Simulation summary

Within r²SCAN with spin–orbit coupling, positive charge carriers (holes) in NbRuP (space group Pnma) (remark: The undoped crystal's own electrons and holes change the coefficient by 10 μV/K or more up to 10²¹ per cm³ at 300 K, up to 10²¹ at 600 K and up to 10²¹ at 900 K, and the second set's often at heavier doping and lower temperature too. Those values, of which some even have their sign reversed, hang on the overlap, and on giving electrons and holes the same relaxation time. r2SCAN can close a real gap. HSE06 gives these bands no gap) is found to have a Seebeck coefficient at 900 K (doping 1e+18 per cm³) of -10 μV/K, a Seebeck coefficient at 900 K (doping 1e+19 per cm³) of -10 μV/K, a Seebeck coefficient at 900 K (doping 1e+20 per cm³) of -9 μV/K and a Seebeck coefficient at 900 K (doping 1e+21 per cm³) of -1 μV/K.
Within HSE06 with spin–orbit coupling, holes in CaS2O7 (space group P-1) (remark: The holes are so heavy that they may hop rather than move in bands, which the calculation assumes) is found to have a Seebeck coefficient at 600 K (doping 1e+18 per cm³) of 809 μV/K, a Seebeck coefficient at 600 K (doping 1e+19 per cm³) of 610 μV/K, a Seebeck coefficient at 600 K (doping 1e+20 per cm³) of 412 μV/K and a Seebeck coefficient at 600 K (doping 1e+21 per cm³) of 215 μV/K.
Within DFT (r2SCAN), K2SbB3O8 (space group P21/c) (remark: without LO-TO splitting) is found to have a highest zone-center phonon frequency of 1390 cm⁻¹.
Within r²SCAN+rVV10 and r²SCAN, Se2S (space group C2) is found to have an electron Frohlich coupling of 0.150, an electron polaron binding of 3.1 meV, an electron polaron mass of 0.32 m_e and a mean longitudinal polar phonon of 20 meV.
defect chalcopyrite CdGa2Te4 (space group I-4) was studied in r²SCAN+rVV10 (remark: without LO-TO splitting), where its highest zone-center phonon frequency equals 217 cm⁻¹. Experimentally, CdGa2Te4 (I-4) has a highest zone-centre phonon of 234 cm⁻¹ (Raman scattering).
Within DFT (r2SCAN), SrHfGe2O7 (space group C2) (remark: signs depend on the cell's orientation) is found to have an electrons' part of the Pockels coefficient (r43) of -0.28 pm/V, an electrons' part of the Pockels coefficient (r32) of -0.29 pm/V, an electrons' part of the Pockels coefficient (r41) of 0.24 pm/V, an electrons' part of the Pockels coefficient (r52) of 0.24 pm/V, an electrons' part of the Pockels coefficient (r61) of 0.23 pm/V and an electrons' part of the Pockels coefficient (r22) of 0.09 pm/V.
Within DFT (r2SCAN), Sr2Cu(AsO4)2 (space group C2/m) is found to have a theoretical least direct gap of 1.95 eV.
Within DFT (r2SCAN), Au3AsS3 (space group R3c) is found to have a mean on site force constant (Au) of 114 N/m, a mean on site force constant (As) of 149 N/m and a mean on site force constant (S) of 171 N/m.
Within HSE06 with spin–orbit coupling, electrons in GaGeAsSe (space group P3m1) is found to have a Seebeck coefficient at 900 K (doping 1e+18 per cm³) of -658 μV/K, a Seebeck coefficient at 900 K (doping 1e+19 per cm³) of -468 μV/K, a Seebeck coefficient at 900 K (doping 1e+20 per cm³) of -278 μV/K and a Seebeck coefficient at 900 K (doping 1e+21 per cm³) of -116 μV/K.
Within DFT (r2SCAN), Ba3Sn2 (space group P43212) (at a temperature of 600 K) is found to have a cubic forces at classical thermal displacements percent of harmonic of 29, a four phonon percent of heat carrying phonons scattering of 12 and a tunnelling percent of conductivity of 37.
Within DFT (r2SCAN), Mg2ScCr3Se8 (space group R-3m) (at a temperature of 600 K) is found to have a frequency below which heat is carried (50%) of 42 cm-1 and a frequency below which heat is carried (90%) of 99 cm-1.
Positive charge carriers (holes) in vacancy-ordered double perovskite Rb2PdBr6 was studied in r²SCAN with spin–orbit coupling (remark: The undoped crystal's own electrons and holes change the coefficient by 10 μV/K or more up to 10¹⁹ per cm³ at 600 K and up to 10²⁰ at 900 K, and the second set's often at heavier doping and lower temperature too. Those values, of which some even have their sign reversed, hang on the gap, and on giving electrons and holes the same relaxation time. r2SCAN usually makes a gap too narrow. HSE06 gives these bands a gap of 1.22 eV), where its Seebeck coefficient at 900 K (doping 1e+18 per cm³) equals -168 μV/K, its Seebeck coefficient at 900 K (doping 1e+19 per cm³) equals -30 μV/K, its Seebeck coefficient at 900 K (doping 1e+20 per cm³) equals 345 μV/K and its Seebeck coefficient at 900 K (doping 1e+21 per cm³) equals 188 μV/K.
Within DFT (r2SCAN), SbB3O6 (space group C2) (remark: signs depend on the cell's orientation) is found to have a Pockels coefficient (r32) of -1.33 pm/V and a Pockels coefficient (r52) of 0.65 pm/V.
Mg2RuO4 (space group P4122) was studied in DFT (r2SCAN), where its energy above hull equals 35 meV/atom, its cohesive energy equals 5.19 eV/atom and its density equals 4.69 g/cm³.
Negative charge carriers (e⁻) in RhBO3 (space group R-3c) was studied in HSE06 with spin–orbit coupling, where its Seebeck coefficient at 600 K (doping 1e+18 per cm³) equals -782 μV/K, its Seebeck coefficient at 600 K (doping 1e+19 per cm³) equals -584 μV/K, its Seebeck coefficient at 600 K (doping 1e+20 per cm³) equals -388 μV/K and its Seebeck coefficient at 600 K (doping 1e+21 per cm³) equals -204 μV/K.
Dy(OH)2Cl (space group P21/m) was studied in r²SCAN+rVV10, where its rms displacement along one axis at 298 K (Dy) equals 0.082 Å, its rms displacement along one axis at 298 K (O) equals 0.090 Å, its rms displacement along one axis at 298 K (H) equals 0.163 Å and its rms displacement along one axis at 298 K (Cl) equals 0.108 Å.
Within DFT (r2SCAN), NaTiO(AsO4) (space group P21/c) (at 300 K) is found to have a lattice thermal conductivity (a) of 2.5 W/(m K), a lattice thermal conductivity (b) of 2.8 W/(m K) and a lattice thermal conductivity (c) of 2.6 W/(m K).
SrCaGaGeN (space group P21/m) was studied in r²SCAN with spin–orbit coupling (remark: The undoped crystal's own electrons and holes change the coefficient by 10 μV/K or more up to 10¹⁸ per cm³ at 300 K, up to 10¹⁹ at 600 K and up to 10²⁰ at 900 K, and the second set's often at heavier doping and lower temperature too. Those values hang on the gap, and on giving electrons and holes the same relaxation time. r2SCAN usually makes a gap too narrow. HSE06 gives these bands a gap of 0.49 eV), where its undoped conductivity over relaxation time (300 K) equals 0.092 ×10¹⁸ per Ω m s, its undoped conductivity over relaxation time (600 K) equals 1.5 ×10¹⁸ per Ω m s and its undoped conductivity over relaxation time (900 K) equals 4.8 ×10¹⁸ per Ω m s.
Within r²SCAN+rVV10, AgInP2Se6 (space group P-31c) is found to have a rms displacement along one axis at 298 K (Ag) of 0.217 Å, a rms displacement along one axis at 298 K (In) of 0.129 Å, a rms displacement along one axis at 298 K (P) of 0.107 Å and a rms displacement along one axis at 298 K (Se) of 0.127 Å.
Within hybrid DFT (HSE06), SrCaNF (space group R3m) is found to have an electronic permittivity of 3.87, a refractive index of 1.97, a birefringence of 0.165, a reflectance below the gap of 0.106 and an electronic polarisability of 7.96 Å³ per formula unit.
Within DFT (r2SCAN), In2Ga4O9 (space group P-3c1) (at a temperature of 300 K) is found to have a frequency below which heat is carried (50%) of 71 cm-1 and a frequency below which heat is carried (90%) of 164 cm-1.
Within r²SCAN with spin–orbit coupling, positive charge carriers (holes) in Sr4Nb2O9 (space group P63/m) (remark: The holes are so heavy that they may hop rather than move in bands, which the calculation assumes) is found to have a highest power factor over relaxation time (300 K) of 12 ×10¹⁰ W/(m K² s), a highest power factor over relaxation time (600 K) of 12 ×10¹⁰ W/(m K² s) and a highest power factor over relaxation time (900 K) of 12 ×10¹⁰ W/(m K² s).
Mg2Pd3O8 (space group C2/m) (at a temperature of 300 K) was studied in DFT (r2SCAN), where its frequency below which heat is carried (50%) equals 75 cm-1 and its frequency below which heat is carried (90%) equals 180 cm-1.
Within r²SCAN with spin–orbit coupling, positive charge carriers (holes) in Na3BiO4 (space group P2/c) (remark: The holes are so heavy that they may hop rather than move in bands, which the calculation assumes) is found to have a Seebeck coefficient at 900 K (doping 1e+18 per cm³) of 866 μV/K, a Seebeck coefficient at 900 K (doping 1e+19 per cm³) of 672 μV/K, a Seebeck coefficient at 900 K (doping 1e+20 per cm³) of 473 μV/K and a Seebeck coefficient at 900 K (doping 1e+21 per cm³) of 276 μV/K.